First-principles data

compound  symmetry  system  expt.  method  remark  atomic volume [Å³ per atom]
MoMn2Si  Fm-3m  -  -  PET-OMat-S (machine-learned potential)  -  12.1
rock-salt LaN  Fm-3m  -1.2% uniaxial strain along [001]  unstrained LaN (Fm-3m): volume = 18.30 Å³/atom (diffraction)  MACE-MPA-0 (machine-learned potential)  -  18.5
Ni4Hg3Sn3  P2/m  -0.75% biaxial strain in the (001) plane  -  LDA  -  16.8
AuCu5Cl6  P3m1  -  -  SevenNet-0 (machine-learned potential)  -  20.7
GaAlNSb  R3m  -  -  PBEsol  -  18.5
InB7N8  P-6m2  -  -  PBE+D3(BJ)  -  10.8
BaCaSn2O6  P4/mmm  -  -  LDA  -  13.2
alpha-Ti  P6_3/mmc  uniaxial strain ∥ [0001]: +1.5%  unstrained Ti (P63/mmc): volume = 17.64 Å³/atom (diffraction)  LDA  -  16.3
Na2CdGe  F-43m  -  -  PET-MAD-S 1.6 (machine-learned potential)  -  21.2
HfSi2O6  C222  -  -  PBEsol  -  17.2
NaVMo2O8  C2/c  -  -  PBE+U  -  11.9
VSnSe2S2  P3m1  -1.5% uniaxial strain along [1-100]  -  PBE+D3(BJ)  -  21.0
BaMn2P2  P-3m1  -  BaMn2P2 (I4/mmm): volume = 21.29 Å³/atom (diffraction)  LDA  -  17.9
TaGe  P63/mmc  -  -  optB88-vdW  -  22.1
WMo3S4Te4  Pm  under biaxial strain of +0.5% in the (001) plane  -  r2SCAN+D3(BJ)  -  21.8
Ta3VB4  Pm  -  -  PBE  -  10.9
SrCeO3  P3m1  under biaxial strain of +2.4% in the (0001) plane  -  CHGNet 0.3.0 (machine-learned potential)  -  16.1
Sn  P63/mmc  -  Sn (I41/amd): volume = 27.06 Å³/atom (298 K, diffraction)  GFN1-xTB (tight binding)  -  34.5
cubic perovskite PbSnO3  -  -  PbSnO3 (Fd-3m): volume = 15.39 Å³/atom (diffraction)  PBE  -  14.4
Ba2TiSnO6  P4/mmm  under biaxial strain of +0.5% in the (001) plane  -  rigid-ion Morse (force field)  -  13.5
rock-salt NaBr  Fm-3m  under an applied pressure of 4.5 GPa  NaBr (Fm-3m) at ambient pressure: volume = 26.65 Å³/atom (305 K, diffraction)  PET-OMAD-S+D3(BJ) (machine-learned potential)  -  21.5
ZnCr2O4  I41/amd  -  ZnCr2O4 (Fd-3m): volume = 10.32 Å³/atom (298 K, diffraction)  PBE  -  10.6
CaGa2SnO6  R-3  under an applied pressure of 3 GPa  -  MACE-MPA-0+D3(BJ) (machine-learned potential)  -  12.8
BaSrTi2O6  Cm  +1% uniaxial strain along [100]  -  PBEsol  -  12.4
Hf3Si3N8  R-3m  -  -  PBE  -  11.0
TaNbTe5  Pm  -  -  PET-OMAD-S (machine-learned potential)  -  34.5
Y3TaO7  Cmcm  at 4 GPa  Y3TaO7 (C2221) at ambient pressure: volume = 13.17 Å³/atom (diffraction)  PET-OMat-S+D3(BJ) (machine-learned potential)  -  12.9
NiS  P4_2/m  -  NiS (R3m): volume = 14.02 Å³/atom (diffraction)  PET-OMAD-S (machine-learned potential)  -  14.0
SnZn3Te4  P4/mmm  -  -  LDA  -  24.4
Fe2Se3O9  P6_3/m  -  volume = 14.04 Å³/atom (293 K, diffraction)  CHGNet 0.3.0 (machine-learned potential)  not the ground state  15.5
SnGe9Si6  P3m1  -  -  PET-MAD-S 1.6 (machine-learned potential)  -  22.4
BaPbSn2O6  P4/mmm  -  -  PBEsol  doubtful  13.7